## B2 AgMg in Pm-3m, on the lattice of AgCd
WC results
electronic density of states near the Fermi level (within about 0.2 eV): 0.290 states/eV per atom
mean Fermi speed: 12.83 10⁵ m/s

## hexagonal Sc3In2Ga3 in P-6m2, +2% uniaxial strain along [0001]
SCAN results
electronic density of states near the Fermi level (within about 0.2 eV): 0.715 states/eV per atom

## Co3NiSi4 in R3, +3% uniaxial strain along [1-100], other dimensions held
PBE results
electronic density of states near the Fermi level (within about 0.2 eV): 0.411 states/eV per atom
applied uniaxial stress (σ > 0 for tension): 9.486 GPa

## rock-salt HfC in Fm-3m
r2SCAN results
electronic density of states near the Fermi level (within about 0.2 eV): 0.120 states/eV per atom
VRH shear modulus G: 199.2 GPa
Young's modulus (Voigt–Reuss–Hill average): 473.5 GPa
second-order elastic constant C11: 537.1 GPa
second-order elastic constant C12: 111.6 GPa
second-order elastic constant C44: 190.6 GPa
lab value: shear modulus 193 GPa (polycrystal, 298 K, C/Hf 0.967, adjusted to zero porosity), Young's modulus 414 GPa, C11 500 GPa, C12 114 GPa (B1 NaCl, 298 K), C44 180 GPa (B1 NaCl, 298 K)

## cubic PtGe in Pm-3m
r2SCAN results
electronic density of states near the Fermi level (within about 0.2 eV): 0.456 states/eV per atom
mean Fermi speed: 8.395 10⁵ m/s

## hexagonal W4MoN5 in P-6m2, -0.5% uniaxial strain along [0001]
PBEsol results
electronic density of states near the Fermi level (within about 0.2 eV): 0.521 states/eV per atom
strain energy: 0.426 meV per atom
applied uniaxial stress (σ > 0 for tension): -2.468 GPa

## orthorhombic P in Cmce, +0.5% biaxial strain in the (010) plane
TPSS results
electronic density of states near the Fermi level (within about 0.2 eV): 0.035 states/eV per atom

## monoclinic VTi3Si2Ge2 in Pm, -1.2% biaxial strain in the (010) plane
PBE results
electronic density of states near the Fermi level (within about 0.2 eV): 0.531 states/eV per atom

## rhombohedral TiBiSc2O6 in R32, at 2 GPa
r2SCAN results
remark: doubtful
electronic density of states near the Fermi level (within about 0.2 eV): 0.152 states/eV per atom
spin polarisation in the vicinity of the Fermi level: 94.80 %

## orthorhombic Ti2MoRu3Si3 in Amm2
BLYP results
electronic density of states near the Fermi level (within about 0.2 eV): 0.810 states/eV per atom

## rock-salt HfN in Fm-3m
PBEsol results
electronic density of states near the Fermi level (within about 0.2 eV): 0.300 states/eV per atom

## monoclinic TiIr2PtSi4 in Pm, -3% uniaxial strain along [010], other dimensions held
optB88-vdW results
electronic density of states near the Fermi level (within about 0.2 eV): 0.477 states/eV per atom

## hexagonal MoP, -1% biaxial strain in the (10-10) plane
vdW-DF-cx results
electronic density of states near the Fermi level (within about 0.2 eV): 0.387 states/eV per atom
mean Fermi speed: 6.253 10⁵ m/s
strain energy: 4.488 meV per atom
average in-plane stress (tensile positive): -4.887 GPa

## tetragonal LaAlGe in I41md, -0.75% uniaxial strain along [110]
PBEsol results
remark: doubtful
electronic density of states near the Fermi level (within about 0.2 eV): 0.214 states/eV per atom

## RuO2 in P42/mnm, at 4.5 GPa
PBEsol results
electronic density of states near the Fermi level (within about 0.2 eV): 0.555 states/eV per atom

## α′-CoFe, -3% biaxial strain in the (001) plane, other dimensions held
PBEsol results
electronic density of states near the Fermi level (within about 0.2 eV): 0.802 states/eV per atom
mean Fermi speed: 3.514 10⁵ m/s
spin polarisation in the vicinity of the Fermi level: -63.63 %
largest single-site spin moment (m_max): 2.590 μB
average in-plane stress (tensile positive): -15.88 GPa
lab value: unstrained CoFe (Pm-3m): ordered moment 2.9 μB (for Fe)